Computed values

formula & space group & system & experiment & method & remark & result \\
\hline
Ru1 Si3 Zr2 & P6$_3$/mmc, No. 194 & - & - & HISS & - & calculated VBM–CBM gap 0.00 eV \\
ZrSnPtS6 & P-31c & - & - & optB88-vdW & doubtful: it includes the strain energy of another functional's geometry & ΔE$_f$ -1.00 eV atom⁻¹ \\
S3 Se4 Zn7 & Imm2, No. 44 & under biaxial strain of -1% in the (001) plane & - & Stillinger-Weber (force field) & - & volume per atom 21.4 Å3/atom \\
Te4 W3 & P6$_3$/m, No. 176 & - & - & HSE06 & - & ΔE$_f$ 0.25 eV atom⁻¹ \\
sodium hexafluoroiridate(IV) & P-31m, No. 162 & under 10 GPa & - & r2SCAN+rVV10 & - & total magnetic moment per atom 0.11 Bohr magnetons per atom \\
monoclinic benzene (C$_6$H$_6$) & - & under biaxial strain of +1.5% in the (001) plane & unstrained C6H6 (P21/c): volume = 8.37 Å³/atom (120 K, diffraction) & HSE06+D3 & - & volume per atom 9.7 Å3/atom \\
Ti2CN & P3m1 & - & - & LDA & doubtful: it includes the strain energy of another functional's geometry & relative energy taking the P-3m1 atomic ordering with 33% unlike-species pairs as zero 7.433 meV/atom \\
Co1 In1 Y1 & C2/m, No. 12 & - & - & r²SCAN & - & Debye temperature derived from elastic moduli 241.0 K \\